Simulation summary

## Eu-Ca-Bi compound EuCaBi (I4/mmm, No. 139)
SevenNet-0 (machine-learned potential) results
minimum optical phonon frequency ω_min at the Γ point (imaginary modes negative): 38.41 cm⁻¹

## Hf2ZrNbO8 (Pmm2), +1.5% uniaxial strain along [100]
DFT (PBE) results
strain energy per atom: 1.763 meV per atom
applied uniaxial stress (σ > 0 for tension): 3.417 GPa

## PtPb3Se2Te2 (Pm, No. 6)
DFT (r2SCAN) results
E_f: -0.4 eV atom⁻¹

## magnesium scandium gallium oxide MgScGaO4 (R3m, No. 160), uniaxial [0001] strain of +1.5%
DFT (PBE) results
CBM effective mass: 0.41 m0

## cesium silver titanium fluoride Cs2AgTiF6 (Fm-3m, No. 225)
DFT (PBE) results
volume: 19 Å³/atom

## Th-Zn compound ThZn2 (P6/mmm, No. 191)
LAK results
remark: doubtful
mean Fermi velocity ⟨v_F⟩: 3.523 10⁵ m/s

## cadmium mercury sulfide Cd2HgS3 (P3m1, No. 156)
DFT (PBEsol) results
theoretical density: 5.763 g/cc
mean distance to the closest neighbouring atom: 2.531 Å
unit cell dimension a: 4.141 Å
c-axis lattice parameter: 10.12 Å
average S-site bond length (4 nearest neighbors): 2.534 Å

## CoRhAl2 (P4/mmm)
PET-OMat-S (machine-learned potential) results
Hill shear modulus: 97.53 GPa
Young's modulus (Voigt–Reuss–Hill average): 247.9 GPa
elastic stiffness constant C11: 270.6 GPa
elastic stiffness constant C12: 139.9 GPa
elastic stiffness constant C13: 127.1 GPa
elastic stiffness constant C33: 293.7 GPa

## lithium indium oxide LiInO2 (I41/amd, No. 141), under biaxial strain of +1.2% in the (100) plane
DFT (PBEsol) results
remark: without LO-TO splitting
highest phonon wavenumber at q = 0 (without LO–TO splitting): 570 cm⁻¹

## Ba3CdF8 (Pm), +1.2% uniaxial strain along [100]
HSE06@PBE results
theoretical minimum direct band gap: 7.017 eV

## SiP2O7 (P63/m, No. 176)
DFT (PBE) results
unit cell dimension a: 4.788 Å
c-axis lattice parameter: 12.12 Å
theoretical density: 2.789 g/cc
mean distance to the closest neighbouring atom: 1.555 Å
measured: SiP2O7 (AIII, monoclinic, P21/c): density 3.046 g/cm³ (single crystal, X-ray density, X-ray diffraction)

## molybdenum rhenium sulfide MoReS4, 2D sheet, biaxially strained in plane by +1.6%
DFT (r2SCAN) results
vacuum work function: 4.6 eV

## HfCr (P-6m2)
DFT-LDA results
density of electronic states g(E) within roughly 0.2 eV on either side of the Fermi level: 1.109 states/eV per atom
mean Fermi velocity ⟨v_F⟩: 2.835 10⁵ m/s
spin polarization around the Fermi energy: 5.19 %
largest local spin magnetic moment μ_spin: 1.824 μ_B

## gallium aluminum indium nitride GaAlInN3 (P3m1, No. 156)
PET-MAD-S 1.6 (machine-learned potential) results
Hill shear modulus: 130.1 GPa
Young's modulus (Voigt–Reuss–Hill average): 330.2 GPa
elastic stiffness constant C11: 452.0 GPa
elastic stiffness constant C12: 163.0 GPa
elastic stiffness constant C13: 97.59 GPa
elastic stiffness constant C33: 521.4 GPa

## Ge5Si3 (P3m1, No. 156), uniaxial [0001] strain of -3.6%
PET-OMat-S (machine-learned potential) results
strain energy per atom: 13.96 meV per atom
applied uniaxial stress (σ > 0 for tension): -5.503 GPa

## WMoS4, sheet, +3% biaxial strain in its plane
DFT (PBEsol) results
mean distance to the closest neighbouring atom: 2.413 Å
thickness excluding van der Waals radii: 3.062 Å
shortest bond length from Mo to its first coordination sphere: 2.415 Å
largest Mo–ligand distance in the first coordination shell: 2.423 Å

## V2WMoS8 (P-6m2), -1% biaxial strain in the (0001) plane
PBE+D3(BJ) results
(0001) out-of-plane strain: 0.362 %

## VPtSSe3 (P3m1, No. 156)
DFT (PBE) results
theoretical bandgap: 0.0 eV

## SnGePb3 (Cm, No. 8)
MACE-MPA-0 (machine-learned potential) results
Hill shear modulus: 7.63 GPa
Young's modulus (Voigt–Reuss–Hill average): 21.10 GPa
Poisson's ratio (Voigt–Reuss–Hill average): 0.383
v_L (polycrystal): 2.347 km/s
polycrystalline shear wave velocity: 1.023 km/s
θ_D from the mean sound velocity: 103.2 K

## NbWS2Se2 (Pm, No. 6)
DFT-LDA results
density of electronic states g(E) within roughly 0.4 eV on either side of the Fermi level: 0.385 states/eV per atom

## cadmium mercury selenide CdHgSe2 (P-4m2, No. 115)
DFT (PBEsol) results
Hill shear modulus: 14.46 GPa
Young's modulus (Voigt–Reuss–Hill average): 39.68 GPa
structural energy difference relative to the Pmn21 form: 0.75 meV per atom
Poisson's ratio (Voigt–Reuss–Hill average): 0.372
v_L (polycrystal): 3.223 km/s
polycrystalline shear wave velocity: 1.454 km/s

## ruthenium vanadium niobium oxide RuV2NbO8 (Cm, No. 8), uniaxial [001] strain of +2.25%
DFT (PBEsol) results
volume: 12 Å³/atom

## HfTiO4 (Pc), on the lattice of HfZrO4
LDA+U results
remark: doubtful
CBM effective mass: 1.95 m0

## wurtzite BN, under biaxial strain of +1.5% in the (0001) plane
DFT (PBEsol) results
remark: without LO-TO splitting
highest phonon wavenumber at q = 0 (without LO–TO splitting): 1100 cm⁻¹
measured: unstrained BN (hexagonal, AA' stacking, P63/mmc): highest zone-centre phonon 1366 cm⁻¹ (Raman spectroscopy)